Computed values

beta-zinc pyrovanadate [C2/m, No. 12], -3.6% strain along the [100] axis, no transverse cell relaxation / rSCAN / mh* (harmonic average over directions): 2.546 m0
monoclinic CdO4Zn3 [Cm, No. 8], under biaxial strain of +1% in the (100) plane / DFT-PBEsol (remark: doubtful: the gap is so narrow that the bands may be inverted) / mh* (harmonic average over directions): 0.211 m0
trigonal Bi3GeSbTe7 [P3m1, No. 156] / DFT (LDA) (remark: doubtful: the gap is so narrow that the bands may be inverted) / mh* (harmonic average over directions): 0.060 m0
monoclinic Cd3MgS2Se2 [Cm, No. 8], under biaxial strain of -2% in the (001) plane / DFT-r2SCAN / mh* (harmonic average over directions): 0.351 m0
orthorhombic O3SZr2 [Pmm2, No. 25], under biaxial strain of -2% in the (001) plane / DFT-PBE (remark: doubtful) / mh* (harmonic average over directions): 1.296 m0
rhombohedral Li2NbO6Ta [R-3, No. 148], under biaxial strain of -1% in the (0001) plane / mBJ / mh* (harmonic average over directions): 2.286 m0
monoclinic HgMn2O4 [C2/c, No. 15] / WC (remark: doubtful) / mh* (harmonic average over directions): 1.496 m0
tetragonal BiHf2NaO6 [P4mm, No. 99] / DFT-PBEsol (remark: doubtful) / mh* (harmonic average over directions): 1.820 m0
trigonal Al2GaN4Y [P3m1, No. 156], with the lattice vectors of InGaAl2N4 / rSCAN / mh* (harmonic average over directions): 0.760 m0
trigonal InN3Sc2 [P-3m1, No. 164], P = 1.5 GPa / DFT-PBE / mh* (harmonic average over directions): 0.409 m0
trigonal Ga7InSSe7 [P3m1, No. 156] / r2SCAN+D3(BJ) / mh* (harmonic average over directions): 0.352 m0
wurtzite boron nitride, +2.4% axial strain in the [1-100] direction / DFT-PBEsol / mh* (harmonic average over directions): 0.689 m0
rhombohedral CKNO [R3m, No. 160] / DFT (LDA) / mh* (harmonic average over directions): 2.213 m0
triclinic lithium manganese(III) oxide [P-1, No. 2], under biaxial strain of -3% in the (001) plane / DFT-PBE / mh* (harmonic average over directions): 2.154 m0 / largest local spin magnetic moment μ_spin: 3.436 μB / ΔE vs. the undeformed cell: 16.14 meV per atom / mean biaxial stress (tension positive): -8.994 GPa; vs lab value: unstrained LiMnO2 (Pmmn): ordered moment 3.69 μB (for Mn, 11 K, neutron powder diffraction)
hexagonal MoTe4W [P-6m2, No. 187], P = 4.5 GPa / r2SCAN+rVV10 (remark: doubtful) / mh* (harmonic average over directions): 1.187 m0
hexagonal AlGaIn2S6 [P-6m2, No. 187], P = 2 GPa / LAK (remark: doubtful) / mh* (harmonic average over directions): 1.158 m0